GeSb2Se2Te2 (R3m) by HSEsol -> theoretical largest energy gap near the Fermi level 0.255 eV, theoretical electronic gap between occupied and empty levels 0.255 eV
NaBiTe2 (R-3m) by DFT (r2SCAN) (remark: doubtful: it includes the strain energy of another functional's geometry) -> E_f -0.65 eV per atom
PbFCl-type ClOSm by DFT (PBEsol) -> atomic volume 17.2 A^3/atom [lab value: volume = 17.76 Å³/atom (diffraction)]
BaNb3O6 (R3m) by DFT (PBEsol) -> unit cell dimension a 12.15 Å, unit cell dimension c 2.854 Å [lab value: a = 11.433, c = 3.495 Å (diffraction)]
AgAuPt2 (010) (C2/m), 4.2-Å-thick slab by WC -> work function Φ 4.78 eV
BFe, film, in (001) orientation,, ≈7 Å thick, B → Al substitution at the outermost B sites by DFT (PBEsol) -> total magnetic moment per atom 0.60 μB per atom
Cd2HgS2Se (010) (Cm), 8.3-Å-thick slab by DFT-LDA -> theoretical minimum direct band gap 1.143 eV
HfO4Sr2 (P42/ncm), neutral antisite Hf on the Sr sublattice, supercell size: 28 atoms by DFT (PBEsol) -> mean radial displacement of the defect's first coordination shell (positive outward) -0.272 Å, maximum displacement of a host atom from its unrelaxed position 1.245 Å
BiFS2Sr, As-on-S substitution (4-fold site) in a sheet, dopant: As, 25% by WC (remark: doubtful) -> work function Φ 5.28 eV
CdTe2Zn (11-20) (P3m1), 9.0-Å-thick slab by PW91 -> electron affinity (EA) 3.76 eV
AlBa2O6Sb (P4/mmm), neutral vacancy on the O sublattice (next to 1 Al and 1 Sb), 30-atom cell, chemical potentials of the pure elements by DFT (r2SCAN) -> defect formation enthalpy ΔHf 3.15 eV
MoN (P63/mmc), W-on-Mo substitution (site 1 of 2), substitution level 1/16 by DFT (r2SCAN) (remark: doubtful: it includes the strain energy of another functional's geometry) -> substitutional energy 0.24 eV
MoS4W (Pm), 2D slab, 3 layers thick by PBE+D3(BJ) -> cleaving energy 0.56 J/m²
rock-salt NZr (001) (Fm-3m), 9.1-Å-thick slab by DFT-LDA -> work function Φ 2.27 eV [lab value: NZr (Fm-3m): work function = 3.9 eV]
TiO2 (P6422), F substituting for O, 16.7% F by hybrid DFT (HSE06) -> theoretical largest energy gap near the Fermi level 3.734 eV, theoretical electronic gap between occupied and empty levels 0.839 eV, total spin magnetic moment of the cell 1 μ_B, highest spin magnetic moment among all atomic sites 0.499 μ_B [lab value: TiO2 (TiO2(B)): band gap = 3.0 eV (n-type)]
BaSrMgWO6 (F-43m), neutral Sr-on-W antisite, 40-atom cell by DFT (PBE) -> mean radial displacement of the defect's first coordination shell (positive outward) 0.264 Å, maximum displacement of a host atom from its unrelaxed position 0.730 Å
Cd3Se2Te2Zn (Cmm2) by DFT (PBE) -> bulk modulus B 42 GPa
NiCu2Al (F-43m), (110) surface, 4.0 Å film by DFT (r2SCAN) -> E_surf 1.74 J/m²
WTiO4 (Imm2) by DFT (PBEsol) -> unit cell dimension a 3.998 Å, unit-cell edge length b 6.547 Å, unit cell dimension c 7.357 Å, crystal density 5.101 g/cc, average nearest-neighbour interatomic distance 1.872 Å, shortest nearest-neighbor distance 1.831 Å
wurtzite AlN (P63mc), C-on-N substitution, (0001)-oriented, in-plane biaxial strain of +0.75%, 1 of 18 sites doped by PBE+D3 (remark: doubtful: it includes the strain energy of another functional's geometry) -> substitutional energy 4.79 eV
GaIn4Sb5 (R3m) by DFT (PBE) -> atomic volume 35.2 A^3/atom
Pt3S2Se8Zr2 (P-3m1), P-on-S substitution, substitution level 1/6 by MACE-MPA-0 (machine-learned potential) (remark: doubtful: it includes the strain energy of another functional's geometry) -> substitutional energy 1.84 eV
Ca3O14SnTa4 (R-3m) by DFT-LDA -> directional harmonic mean hole mass ⟨1/mh*⟩⁻¹ 2.497 mₑ
Cd5Se2Te3 (Cm), neutral antisite Se on the Te sublattice (site 2 of 3), 30-atom cell, chemical potentials of the pure elements by DFT (PBEsol) -> defect formation enthalpy ΔHf -0.34 eV
HfN3Ti2 (001) (Immm), 9.2-Å-thick slab by SevenNet-l3i5 (machine-learned potential) -> E_surf 2.40 J/m²
Ge2PbSi (P-4m2), B-on-Si substitution, substitution level 1/8 by DFT (PBE) (remark: doubtful) -> N(E) within ~0.4 eV of EF 0.158 states/eV per atom
Cs2NaScF6 (Fm-3m), (110) surface, 9.1 Å film by SevenNet-l3i5+D3(BJ) (machine-learned potential) -> E_surf 0.50 J/m²
K2NbO6Ta (P4/mmm) by DFT (PBEsol) -> bulk modulus B 197 GPa
O5Ta2 (100) (Pmmn), 9.6-Å-thick slab by DFT (PBEsol) -> theoretical energy band gap 2.28 eV [lab value: bulk O5Ta2 (Amm2): band gap = 4.0 eV (powder, diffuse reflectance)]
Co2Fe3Ni (010) (Cmmm), 11.7-Å-thick slab by r2SCAN+rVV10 -> work function Φ 4.86 eV
Al4AsB4N4P3 (P-6m2) by mBJ -> theoretical energy band gap 0.45 eV
BaCeF2O2 (R3m) by DFT (PBE) -> Voigt–Reuss–Hill shear modulus 30.62 GPa, Hill Young's modulus EH 82.62 GPa, C11 123.1 GPa, C12 87.68 GPa, C13 64.43 GPa